Simulation summary

## monoclinic Ge2MnTe4 (C2/m)
PBEsol results
bulk modulus B_0: 42 GPa

## tetragonal InAs (P4/nmm)
r2SCAN+rVV10 results
average volume per atom: 24.3 Å³/atom
experimental value: InAs (F-43m): volume = 27.79 Å³/atom (diffraction)